As measured, unstrained Ba3In2O6 (I4/mmm) has a volume of 17.33 Å³/atom (diffraction). tetragonal Ba3In2O6 [I4/mmm] ((001)-plane biaxial strain: -1.6%) was studied in PBEsol, where its volume equals 17 Å³/atom.
Within r2SCAN, orthorhombic WGeO4 [Pnna] ((001)-plane biaxial strain: -1%) is found to have a volume of 13 Å³/atom.
Ir3Al [I4/mcm] was studied in r2SCAN, where its volume equals 14 Å³/atom.
Within PBEsol, tetragonal Rh3Ga [I4/mmm] is found to have a volume of 14 Å³/atom.
When ZnS (P63mc) is measured, the volume is 19.81 Å³/atom (4-layer polytype, diffraction). Within PBEsol+D3, 4H-ZnS [P63mc] is found to have a volume of 19 Å³/atom.
Within r2SCAN, tetragonal HfAg [P4/nmm] is found to have a volume of 19 Å³/atom.
Experiment gives TaCo2 (Fd-3m) at ambient pressure a volume of 12.59 Å³/atom (diffraction). cubic TaCo2 [Fd-3m] (at 12 GPa) was studied in r2SCAN (remark: doubtful), where its volume equals 12 Å³/atom.
Within r2SCAN, monoclinic BeCuGaSe3 [Cc] ((001)-plane biaxial strain: -1%) is found to have a volume of 20 Å³/atom.
Within PBEsol, orthorhombic Al3In3P2As3Sb [Pmm2] is found to have a volume of 25 Å³/atom.
rhombohedral ScPdCu3Ni [R3m] ((0001)-plane biaxial strain: +0.5%) was studied in PBEsol, where its volume equals 13 Å³/atom.
Within GFN1-xTB (tight binding), TiPt2S2Se4 [P-3m1] (+1% biaxial strain in the (0001) plane) (remark: doubtful: it relaxed to a cell whose proportions differ from the given one's by over 8%) is found to have a volume of 18 Å³/atom.
rhombohedral Mg2RuFeO6 [R3] (ordered R3 structure with 54% unlike-atom pairs) was studied in r2SCAN, where its volume equals 10 Å³/atom.
KBi2NbO6 [R3] was studied in LDA, where its volume equals 15 Å³/atom.
As measured, CuTi (P4/mmm) has a volume of 14.08 Å³/atom (diffraction). Within WC, B2 CuTi is found to have a volume of 14 Å³/atom.
Within PBEsol, trigonal InAlSbAs [P3m1] is found to have a volume of 29 Å³/atom.
When unstrained Mo2B (I4/mcm) is measured, the volume is 12.15 Å³/atom (diffraction). Within r2SCAN, CuAl2-type dimolybdenum boride ((100)-plane biaxial strain: +3%) is found to have a volume of 13 Å³/atom.
monoclinic Mo16AgAu [C2/m] (under uniaxial strain of +1.6% in the [100] direction) was studied in r2SCAN, where its volume equals 16 Å³/atom.
WCr2PtC [P4/mmm] (+0.5% biaxial strain in the (001) plane) was studied in r2SCAN, where its volume equals 13 Å³/atom.
PtZr3S6Se2 [R-3m] (-1.6% uniaxial strain along [0001]) was studied in HSE06, where its volume equals 23 Å³/atom.
Measurements on C20H14S2 (P21/c) at ambient pressure find a volume of 10.11 Å³/atom (93 K, diffraction). C20H14S2 [P21/c] (at 1 GPa) was studied in PET-OMat-S+D3(BJ) (machine-learned potential), where its volume equals 9 Å³/atom.
Within PET-OMat-S (machine-learned potential), monoclinic Cs4Li3AgTi2Te8 [C2] ((001)-plane biaxial strain: +1%) is found to have a volume of 38 Å³/atom.
RhPdIn2 [Fm-3m] was studied in PET-OMat-S (machine-learned potential), where its volume equals 18 Å³/atom.
half-Heusler TiNiGe (under uniaxial strain of +2.4% in the [111] direction) was studied in r2SCAN, where its volume equals 15 Å³/atom.
orthorhombic TaNb2MoW12 [Fmmm] (at 12 GPa) was studied in r2SCAN, where its volume equals 16 Å³/atom.